Computed values

With r2SCAN, we obtain for CdHgTe2 (space group Pmc21) a volume of 35.4 Å3/atom.
Calculations on CoCuAl2 (space group No. 160) with EAM (force field) (remark: doubtful: it relaxed to a cell whose proportions differ from the given one's by over 8%) yield a lowest Γ-point phonon frequency excluding acoustic modes (imaginary reported as negative) of 89.17 1/cm.
Calculations on Ga3Al3As5Sb (space group No. 8) ((001)-plane biaxial strain: +2%) with PBE+D3(BJ) yield a calculated E_g (direct) of 0.399 eV.
With r²SCAN+D3(BJ), we obtain for InGaAl2N4 (space group No. 111) ((001)-plane biaxial strain: +1%) a volume of 11.9 Å3/atom.
Calculations on Al3P2As (space group No. 156) ((0001)-plane biaxial strain: +0.8%) with revPBE+D3(BJ) yield a hole eff. mass (directional harmonic avg.) of 0.325 m_e, an energy relative to the unstrained structure of 1.569 meV/atom and an average of the two in-plane principal stresses (tension taken as positive) of 1.510 GPa.
With MACE-MPA-0 (machine-learned potential), we obtain for Mo2Ru5Co (space group No. 38) (+2% equibiaxial strain in (010), other strain components zero) an energy relative to the unstrained structure of 22.34 meV/atom and an average of the two in-plane principal stresses (tension taken as positive) of 12.10 GPa.
Calculations on ordered Cd0.5Zn0.5Te (space group No. 115) with rev-vdW-DF2 yield a volume of 32.7 Å3/atom.
With PBEsol, we obtain for CoFeN2 (space group No. 115) ((001)-plane biaxial strain: +1.6%) (remark: without LO-TO splitting) a top zone-centre optical mode of 665 1/cm.
With PBE, we obtain for a sheet of S3Br (remark: doubtful: the gap is so narrow that the bands may be inverted) an electron effective mass of 3.80 m_e.
With PBEsol, we obtain for FeCo2Si (space group No. 225) an average v_F of 2.535 10⁵ m/s, a largest local spin magnetic moment μ_spin of 2.667 Bohr magnetons, a Drude plasma energy ħω_p averaged over directions of 6.216 eV and a direction-averaged resistivity scaling figure of merit (ρ_0λ) of 7.626 10⁻¹⁶ Ω m². In experiments on it, the ordered moment is 2.6 μB (L2_1 full Heusler, for Fe, 300 K, XMCD at L2).
With PBE+D3(BJ), we obtain for MgSiN2 (space group No. 166) a calculated band gap E_g of 4.27 eV. In experiments on MgSiN2 (Pna21), the band gap is 5.6 eV (X-ray emission and absorption).
Calculations on NaCl-type NbC (lattice fixed to that of NbN) with MS2 yield a calculated band gap E_g of 0.00 eV. As measured, unstrained NbC (NaCl type, Fm-3m) has a band gap of 0 eV (a metal, no gap).